Simulation summary

compound & symmetry & system & method & remark & result & measured \\
\hline
orthorhombic ordered K0.75Rb0.25Cl & #65 & - & DD-PBE0 & - & calculated E_g^dir 8.763 eV & - \\
rhombohedral TlLi2AsCl6 & #148 & - & hybrid DFT (HSE06) & - & average electron effective mass 0.74 m₀ & - \\
Sc2Au2ZnCu & I4/mmm & - & HISS & - & electronic density of states near the Fermi level (within about 0.4 eV) 0.176 states/eV per atom & - \\
tetragonal TiSe2 & #136 & - & DFT (r2SCAN) & - & average volume per atom 23 Å^3/atom & TiSe2 (P-3m1): volume 21.80 Å³/atom (diffraction) \\
anatase TiO2 & - & +1.5% shear strain between [001] and [100] & DFT (r2SCAN) & - & elastic strain energy 0.404 meV atom⁻¹; shearing stress 0.759 GPa & - \\
Zr2Ti3VO2 & Imm2 & -3.6% uniaxial strain along [010], other dimensions held & DFT-PBEsol & without LO-TO splitting & top zone-centre optical mode 577 1/cm & - \\
monoclinic TiSrO3 & #11 & - & DFT (r2SCAN) & - & calculated energy gap 4.5 eV & TiSrO3 (perovskite, Pm-3m): band gap 3.27 eV \\
tetragonal ordered AuIn0.2Al0.8 & #123 & - & DFT-PBEsol & - & enthalpy of formation -0.3 eV atom⁻¹ & - \\
cubic SbRh3 & #221 & - & hybrid DFT (HSE06) & - & enthalpy of formation -0.5 eV atom⁻¹ & - \\
SrMg5 & P6/mmm & - & DFT-PBEsol & - & average volume per atom 27 Å^3/atom & - \\
cubic CoMn & #221 & +2.4% biaxial strain in the (110) plane & DFT-PBEsol & - & magnetic moment 2.0 Bohr magnetons per atom & - \\
cubic ordered Hf0.5Zr0.5Mn2 & #216 & - & SevenNet-l3i5 (machine-learned potential) & - & average volume per atom 14 Å^3/atom & - \\
tetragonal RbHCl2 & #140 & - & r2SCAN+D4 & - & highest zone-center phonon frequency of the computed cell 877.3 1/cm & - \\
tetragonal CdAg2GeSe4 & #121 & on the lattice of Ag2CdSnSe4 & DFT (r2SCAN) & - & mean nearest-neighbour distance 2.528 angstrom; average Ge-site bond length (4 nearest neighbors) 2.418 angstrom & - \\
Ba2Y2AsP & Imma & - & HSE03 & - & electronic density of states near the Fermi level (within about 0.4 eV) 0.739 states/eV per atom & - \\
Al4NPAs2 & Amm2 & - & r2SCANh & doubtful: the k-mesh, or the interpolation on it, may be too coarse & calculated energy gap 0.2 eV & - \\
trigonal GaB2NSb2 & #156 & - & PET-OMAD-S (machine-learned potential) & - & elastic tensor component C44 46.60 GPa; Poisson's ratio (Hill) 0.248; longitudinal acoustic velocity (polycrystalline average) 5.489 km/s; aggregate shear-wave velocity V_S 3.178 km/s; Debye characteristic temperature from elastic data 417.3 K & - \\
trigonal Zr2TiS3Se3 & #156 & on the lattice of HfZr2S3Se3 & DFT (LDA) & doubtful: the gap is so narrow that the bands may be crossed or inverted & calculated energy gap 0.1 eV & - \\
cubic Cu4IrTa & #216 & - & DFT-PBEsol & - & bulk modulus 238 GPa & - \\
orthorhombic InWO4 & #65 & - & DFT (r2SCAN) & - & enthalpy of formation -2.0 eV atom⁻¹ & - \\
rhombohedral PbCdPAs & #160 & - & DFT-PBEsol & - & electronic density of states near the Fermi level (within about 0.2 eV) 0.159 states/eV per atom; average band velocity magnitude at E_F 4.384 10⁵ m/s; Hill-averaged shear modulus G_H 17.74 GPa; Hill-averaged Young's modulus 47.71 GPa; elastic tensor component C11 86.40 GPa; elastic tensor component C12 46.99 GPa & - \\
orthorhombic MoTi3CN & #44 & - & DFT-PBEsol & without LO-TO splitting & top zone-centre optical mode 735 1/cm & - \\
tetragonal ordered Hf0.5Zr0.5O2 & #115 & at 10 GPa & HSE06+BSE & - & binding energy E_b of the lowest-energy direct exciton 0.392 eV; first bright exciton energy E_X 5.385 eV; refractive index at 589 nm including excitonic effects 2.340 & - \\
GdIr2Ga2 & I4/mmm & - & hybrid DFT (HSE06) & - & average volume per atom 18 Å^3/atom & - \\